Computed values

compound	symmetry	system	method	remark	result	measured
Pd5Cu3	P4/mmm	on the lattice of Au5Cu3	HSEsol	-	density of states within about 0.2 eV of the Fermi energy 0.426 states/eV per atom	-
Pt2Cu3	I4/mmm	-	optB88-vdW	-	density of states within about 0.2 eV of the Fermi energy 0.516 states/eV per atom	-
Ta6Mo	I4/mmm	at 3 GPa	LDA (VWN)	-	density of states within about 0.2 eV of the Fermi energy 1.188 states/eV per atom	-
Mn3Sn	Pm-3n	-	r2SCAN	not the ground state	density of states within about 0.2 eV of the Fermi energy 0.591 states/eV per atom; spin polarization near the Fermi level -67.08 %; maximum spin magnetic moment on a single atom 3.829 μB; total-energy difference E − E_P63/mmc 28.77 meV atom⁻¹	Mn3Sn (P63/mmc): ordered moment = 2.54 μB (single crystal, for Mn, single-crystal neutron diffraction at 300 K)
TaCr7	I4/mmm	at 6 GPa	PBEsol	-	density of states within about 0.2 eV of the Fermi energy 0.620 states/eV per atom; Voigt–Reuss–Hill shear modulus 119.8 GPa; Hill-averaged Young's modulus 315.7 GPa; elastic stiffness coefficient c11 436.7 GPa; elastic stiffness coefficient c12 256.4 GPa; elastic stiffness coefficient c13 176.2 GPa	-
BaPd2Sb2	I4/mmm	-	SCAN	-	density of states within about 0.2 eV of the Fermi energy 0.404 states/eV per atom	-
NbPtCu4	F-43m	+3.6% biaxial strain in the (001) plane, other dimensions held	LDA	-	density of states within about 0.2 eV of the Fermi energy 0.615 states/eV per atom	-
Rh8Ge	I4/mmm	-1.5% biaxial strain in the (110) plane	r²SCAN+rVV10	-	density of states within about 0.2 eV of the Fermi energy 1.382 states/eV per atom	-
ZrNb2Ti3Ge2Si	Amm2	+2.4% biaxial strain in the (010) plane	HSE06	-	density of states within about 0.2 eV of the Fermi energy 0.215 states/eV per atom	-
TiMn2Fe5	I4/mmm	at 10 GPa	LDA	-	density of states within about 0.2 eV of the Fermi energy 1.278 states/eV per atom; spin polarization near the Fermi level -19.93 %; maximum spin magnetic moment on a single atom 0.630 μB	-
Mg2NiLi	Fm-3m	-	HSE12s	-	density of states within about 0.2 eV of the Fermi energy 0.384 states/eV per atom; average Fermi velocity 8.547 10⁵ m/s; Voigt–Reuss–Hill shear modulus 28.22 GPa; Hill-averaged Young's modulus 72.15 GPa; elastic stiffness coefficient c11 79.60 GPa; elastic stiffness coefficient c12 41.67 GPa	-
CrFeH	Pmma	-	HISS	-	density of states within about 0.2 eV of the Fermi energy 0.480 states/eV per atom	-
ScFeC2	Amm2	-	PBEsol+SOC	-	density of states within about 0.2 eV of the Fermi energy 0.539 states/eV per atom; maximum spin magnetic moment on a single atom 0.901 μB; magnitude of the largest atomic orbital magnetic moment 0.024 μB	-
Ba2Pt2Au2BiAsP2	P4mm	-	LDA	doubtful	density of states within about 0.2 eV of the Fermi energy 0.306 states/eV per atom	-
Co5Ni3Pt2	Amm2	+2.25% shear strain between [010] and [001]	r2SCAN	-	density of states within about 0.2 eV of the Fermi energy 0.872 states/eV per atom; spin polarization near the Fermi level -67.97 %; maximum spin magnetic moment on a single atom 2.099 μB; ΔE vs. the undeformed cell 1.285 meV atom⁻¹; shear component of the stress tensor 1.657 GPa	-
Mn2NiIn3	P4/mmm	+3% biaxial strain in the (110) plane, other dimensions held	PBEsol	-	density of states within about 0.2 eV of the Fermi energy 0.658 states/eV per atom; spin polarization near the Fermi level -31.58 %; maximum spin magnetic moment on a single atom 3.307 μB; ΔE vs. the undeformed cell 17.36 meV atom⁻¹; average in-plane stress (tensile positive) 5.765 GPa	-
L12 Fe3Ge	-	+3% biaxial strain in the (001) plane, other dimensions held	r2SCAN	-	density of states within about 0.2 eV of the Fermi energy 0.408 states/eV per atom; average Fermi velocity 5.366 10⁵ m/s; spin polarization near the Fermi level -3.54 %; maximum spin magnetic moment on a single atom 2.786 μB; average in-plane stress (tensile positive) 9.570 GPa	unstrained Fe3Ge (Pm-3m): ordered moment = 2.2 μB (for Fe, magnetization and Mossbauer spectroscopy)
HoCoC	P42/mmc	at 5 GPa	r2SCAN	-	density of states within about 0.2 eV of the Fermi energy 1.746 states/eV per atom; spin polarization near the Fermi level -81.65 %; maximum spin magnetic moment on a single atom 3.684 μB	-
La6CoSn2	P-62m	+1.5% biaxial strain in the (0001) plane, other dimensions held	PBEsol	-	density of states within about 0.2 eV of the Fermi energy 1.329 states/eV per atom; ΔE vs. the undeformed cell 4.638 meV atom⁻¹; average in-plane stress (tensile positive) 1.566 GPa	-
NiZnAs	F-43m	-	HSE12s	-	density of states within about 0.2 eV of the Fermi energy 0.324 states/eV per atom; average Fermi velocity 9.210 10⁵ m/s	-
Co2ScO6	P-31m	-	LDA	-	density of states within about 0.2 eV of the Fermi energy 0.623 states/eV per atom; spin polarization near the Fermi level -72.36 %; maximum spin magnetic moment on a single atom 0.873 μB	-
CoNi3GeSi3	R3	-1.5% biaxial strain in the (0001) plane	PBEsol	-	density of states within about 0.2 eV of the Fermi energy 0.371 states/eV per atom; ΔE vs. the undeformed cell 5.095 meV atom⁻¹; average in-plane stress (tensile positive) -4.883 GPa	-
ScCoTiSi2	C2/m	+3% biaxial strain in the (100) plane	SCAN+rVV10	-	density of states within about 0.2 eV of the Fermi energy 0.596 states/eV per atom	-
Sr2Pd4As3Bi	P-4m2	-	LDA	-	density of states within about 0.2 eV of the Fermi energy 0.549 states/eV per atom	-
SiMnSe4	C2/m	+1% biaxial strain in the (100) plane, other dimensions held	r²SCAN+rVV10	-	density of states within about 0.2 eV of the Fermi energy 0.124 states/eV per atom; spin polarization near the Fermi level 25.78 %; maximum spin magnetic moment on a single atom 3.293 μB; ΔE vs. the undeformed cell 2.057 meV atom⁻¹; average in-plane stress (tensile positive) 1.517 GPa	-
Fe3Al	Fm-3m	+0.75% uniaxial strain along [110]	HSE06	-	density of states within about 0.2 eV of the Fermi energy 0.360 states/eV per atom; spin polarization near the Fermi level -33.55 %; maximum spin magnetic moment on a single atom 2.898 μB	unstrained Fe3Al (Fm-3m): ordered moment = 2.14 μB (for Fe, Fe I site)
Nb3V	Cmcm	-3% uniaxial strain along [001], other dimensions held	BEEF-vdW	-	density of states within about 0.2 eV of the Fermi energy 1.541 states/eV per atom; ΔE vs. the undeformed cell 13.20 meV atom⁻¹; applied uniaxial stress (σ > 0 for tension) -7.911 GPa	-
V4TiC5	R-3m	-	SCAN+rVV10	-	density of states within about 0.2 eV of the Fermi energy 0.392 states/eV per atom	-
SrLaRu2Pb2	P4mm	-	r²SCAN+SOC	doubtful: the average over energy may be far from the value at the Fermi level itself, and can even change the other way	density of states within about 0.2 eV of the Fermi energy 0.735 states/eV per atom	-
VCu3	P63/mmc	-	OFR2	-	density of states within about 0.2 eV of the Fermi energy 0.905 states/eV per atom; maximum spin magnetic moment on a single atom 1.935 μB	-
Ti2Pd4Ni2B	I4/mmm	-	HSE06	-	density of states within about 0.2 eV of the Fermi energy 0.384 states/eV per atom; spin polarization near the Fermi level 87.88 %; maximum spin magnetic moment on a single atom 1.050 μB	-
Ru2CoNi2Al3	R3m	+3% uniaxial strain along [1-100], other dimensions held	PBEsol	-	density of states within about 0.2 eV of the Fermi energy 0.791 states/eV per atom; spin polarization near the Fermi level -51.37 %; maximum spin magnetic moment on a single atom 1.736 μB; ΔE vs. the undeformed cell 11.13 meV atom⁻¹; applied uniaxial stress (σ > 0 for tension) 9.248 GPa	-